half-Heusler ZrNiSn (F-43m) by PET-MAD-S 1.6 (machine-learned potential) → mean atomic volume 19.0 Å³/atom [measured: volume 19.04 Å³/atom (diffraction)]